Benchmark for K2Co(CO3)2·4H2O (P21/c)

Volume
- calculated, r²SCAN+U+rVV10: 9.93 Å³/atom
- expt.: 10.35 Å³/atom (diffraction)